Nb3Si2 (P4/mbm), Sc substituting for Nb (6-fold site), 1 in 18 by MACE-MPA-0 (machine-learned potential) -> substitution energy -0.21 eV
tetragonal CaRhN (P4/mmm), (110) surface plane, 5.0 Å thin film by r2SCAN -> density of electronic states g(E) within roughly 0.2 eV on either side of the Fermi level 0.333 states/eV per atom
tetragonal copper selenophosphate (I-42m), Ge_{P} center, 1/4 substitution by HSE06 -> theoretical largest energy gap near the Fermi level 0.692 eV, theoretical energy gap between occupied and unoccupied states 0.000 eV; vs measured: undoped Cu3PSe4 (Pmn21): band gap = 1.35 eV (optical band gap)
tetragonal Mn(dca)2 (P4_2/mnm) by HSE06 (remark: not the ground state) -> formation energy from the elements 0.17 eV/atom
cubic NaIn2GaF6 (Fm-3m), Ga_{Na}^{×} center, supercell size: 40 atoms by PBEsol -> theoretical largest energy gap near the Fermi level 2.232 eV, theoretical energy gap between occupied and unoccupied states 2.232 eV
monoclinic Cs2CaCd2Te4 (C2/m), V_{Te}^{×} center (3-fold site), 36-atom simulation cell, with respect to the elemental phases by LDA (remark: doubtful: it includes the strain energy of another functional's geometry) -> energy of formation 2.31 eV
beta-chromic arsenate by PBEsol+DMFT -> largest persistent d-electron local moment in the paramagnet 2.940 μB, instantaneous d-shell moment (maximum over sites) 3.073 μB
monoclinic ordered Li3PTe3.5Se0.5 (Pm) by r2SCAN -> formation energy from the elements -0.62 eV/atom
tetragonal Sr2Pt4Ga3Sb (P-4m2), Sb_{Ga}^{×} center (4-fold site), 30-atom simulation cell, with respect to the elemental phases by r²SCAN+rVV10 (remark: doubtful: it includes the strain energy of another functional's geometry) -> energy of formation 0.50 eV
trigonal ordered In0.5Ga0.5Se (P3m1) by vdW-DF-cx -> formation energy from the elements -0.54 eV/atom
CsAuTe2Se (C2/c), (010) surface, 13.2 Å film by LDA -> theoretical smallest direct gap 0.865 eV
monoclinic ZrPt2S2Se4 (Cm), Sb_{S} center (next to 1 Pt and 2 Zr), 25% Sb doping by r²SCAN+D3(BJ) -> lattice constant a 18.73 Å, lattice constant b 3.673 Å, c lattice constant 5.782 Å, average nearest-neighbor distance at the 3-coordinate dopant site 2.868 Å, ΔV_atom/V_atom 1.076 %
wolframite InTaO4 (P2/c), (001) surface, 10.3 Å film by PBEsol -> γ_surf 1.43 J m⁻²
Mo4S5Te3 (Pm), Sb substituting for Te (site 1 of 3), 1 in 6 by r²SCAN+D3(BJ) -> theoretical largest energy gap near the Fermi level 0.534 eV, theoretical energy gap between occupied and unoccupied states 0.000 eV
hexagonal MoZn3 (P6_3/mmc), (0001) surface plane, 4.4 Å thin film by SG4 -> theoretical bandgap 0.00 eV
rhombohedral Ru2RhCoAl4 (R3m), (11-20) surface plane, 4.2 Å thin film by PBEsol -> density of electronic states g(E) within roughly 0.2 eV on either side of the Fermi level 0.909 states/eV per atom, spin polarization near EF -31.85 %, maximum local spin moment 1.388 μB
tetragonal SrRhSn (P4/nmm), (100) surface plane, 6.7 Å thin film by HSEsol (remark: doubtful: it includes the strain energy of another functional's geometry) -> γ_surf 0.79 J m⁻²
tetragonal La2Zn7Ga (P-4m2) by r2SCAN -> lattice constant a 4.343 Å, c lattice constant 10.28 Å
hexagonal Fe5Ge3 (P6_3/mcm), Co_{Fe} center (8-fold site), 1/20 substitution by HSE06 (remark: doubtful: the cells may differ in a second way, such as a distortion that only some of them made, so their differences needn't come from the stated change) -> total spin magnetic moment of the cell 54.29 μB
cubic ZrTiMoCu (F-43m), Cr_{Ti} center, 1/8 substitution by BEEF-vdW -> density of electronic states g(E) within roughly 0.4 eV on either side of the Fermi level 0.810 states/eV per atom, spin polarization near EF 6.20 %, maximum local spin moment 2.337 μB
orthorhombic MgCu2SiS2Te2 (Fmm2) by PBEsol+D3(BJ) -> reciprocal of the direction-averaged inverse hole effective mass 0.427 mₑ
rhombohedral CaBi2ZrO6 (R3), Ca_{i}^{×} center, 30-atom simulation cell, with respect to the elemental phases by r2SCAN -> energy of formation -0.25 eV
monoclinic LaY4LuO9 (Cm), S_{O} center (next to 2 La and 3 Y), 1/27 substitution by r2SCAN -> lattice constant a 13.91 Å, lattice constant b 3.577 Å, c lattice constant 8.745 Å, average nearest-neighbor distance at the 5-coordinate dopant site 2.732 Å, ΔV_atom/V_atom 1.843 %
orthorhombic CaGe2O5, Au_{Ca} center, 1/4 substitution by vdW-DF-cx -> total spin magnetic moment of the cell 0.999 μB, maximum local spin moment 0.514 μB